Compound & Space group & System & Theory & Remark & Average volume per atom [Å^3/atom] & measured \\
\hline
Ca2MgH4Bi2O10 & P-1 & - & MACE-MPA-0 (machine-learned potential) & - & 13.1 & - \\
Ti3MoS8 & P-6m2 & +2.4% uniaxial deformation along [11-20] & GFN1-xTB (tight binding) & doubtful: the cells may be in different spin or electronic states, so their differences needn't come from the stated change & 17.5 & - \\
magnesium germanium nitride & P3m1 & - & PBEsol & - & 12.0 & - \\
TaNbC2 & C2/m & -1.6% uniaxial deformation along [001] & PET-OMat-S (machine-learned potential) & - & 11.3 & - \\
1T-platinum diselenide & - & -2% uniaxial deformation along [1-100] & optB88-vdW & doubtful: it relaxed to a cell whose proportions differ from the given one's by over 8% & 21.8 & unstrained PtSe2 (P-3m1): volume 20.18 Å³/atom (diffraction) \\
rock-salt TaC & Fm-3m & - & PET-OMAD-S (machine-learned potential) & - & 10.9 & volume 11.04 Å³/atom (diffraction) \\
Fe4CoPt2Ni & Amm2 & - & PET-OMat-S (machine-learned potential) & - & 11.6 & - \\
In4N3As & Amm2 & - & GFN1-xTB (tight binding) & - & 19.4 & - \\